collapsed tetragonal CaFe2As2 (I4/mmm) by PET-OMAD-S (machine-learned potential) -> bulk modulus 96 GPa
ordered AlAs0.5Sb0.5 (P-4m2), under biaxial strain of +1.5% in the (001) plane by PBEsol -> bulk modulus 58 GPa
beta-BeO, applied [100]–[001] shear of +1.5% by PBEsol -> bulk modulus 206 GPa [lab value: unstrained BeO (P63mc): bulk modulus 220 GPa (room temperature or extrapolated to static limit)]
alpha-Mg3Bi2 by PET-OMAD-S (machine-learned potential) -> bulk modulus 39 GPa [lab value: bulk modulus 37 GPa (trigonal CaAl2Si2-type, 300 K, equation of state fit to powder XRD)]
ordered Ti3Al0.5In0.5C (Fm-3m) by PBEsol -> bulk modulus 162 GPa
CaZn3O4 (P-43m) by PBE+D3(BJ) -> bulk modulus 106 GPa
NiS (P4_2/mmc) by PBEsol -> bulk modulus 121 GPa [lab value: NiS (NiAs type, P63/mmc): bulk modulus 156 GPa (isothermal, powder XRD)]
Hf2CP (P-3m1) by SevenNet-0 (machine-learned potential) -> bulk modulus 165 GPa
TaRhRu2 (P4/mmm) by PBEsol -> bulk modulus 302 GPa
B2 RhAl (Pm-3m) by PBEsol -> bulk modulus 213 GPa
AlB2-type LuB2 (P6/mmm) by PBEsol -> bulk modulus 188 GPa
BeSO4 (I-4) by r²SCAN -> bulk modulus 36 GPa
Pt3Au (Pm-3m) by PET-OMAD-S (machine-learned potential) -> bulk modulus 239 GPa
AlAg (P4/mmm) by PET-OMAD-S (machine-learned potential) -> bulk modulus 99 GPa
wurtzite ZnO (P6_3mc), under biaxial strain of -0.75% in the (0001) plane by PBEsol -> bulk modulus 152 GPa [lab value: unstrained ZnO (wurtzite, P63mc): bulk modulus 139.4 GPa]
KAsS2 (R-3m) by PBEsol -> bulk modulus 50 GPa